Simulation summary

ZnS (space group P3m1), -1% (11-20) biaxial strain by DFT (PBEsol) => volume 19.0 Å³/atom [measured: unstrained ZnS (8-layer polytype, P63mc): volume 19.71 Å³/atom (diffraction)]
Au2Ga2Te3Se (space group C2), -2.4% (001) biaxial strain by DFT (PBEsol) => volume 27.5 Å³/atom
KAg2PSe4 (space group I-42m) by hybrid DFT (HSE06) => volume 26.6 Å³/atom
ZrCu2Ge (space group Fm-3m) by WC => volume 14.8 Å³/atom
Y2Sc4In2PN (space group I4/mmm) by MS-B86bl => volume 22.4 Å³/atom
Mo (space group Im-3m), -0.5% uniaxial strain along [110] by DFT (LDA) => volume 15.1 Å³/atom [measured: unstrained Mo (Im-3m): volume 15.58 Å³/atom (diffraction)]
MgCu3S2Te2 (space group R3m) by DFT (r2SCAN) => volume 22.1 Å³/atom
Al2PSb (space group R3m), at 1 GPa by MS-B86bl => volume 24.8 Å³/atom
WFe2Ni (space group P4/mmm), at 7.5 GPa by PET-OMat-S (machine-learned potential) => volume 11.4 Å³/atom
Zr3CoZn2 (space group P4/mmm) by PET-OMat-S (machine-learned potential) (remark: not the ground state) => volume 17.8 Å³/atom
InGa3PSb2As (space group Pmm2), -3% uniaxial strain along [001] by DFT (r2SCAN) => volume 26.2 Å³/atom
Rb3K2AgO2Te (space group P-4m2) by DFT (PBEsol) => volume 31.7 Å³/atom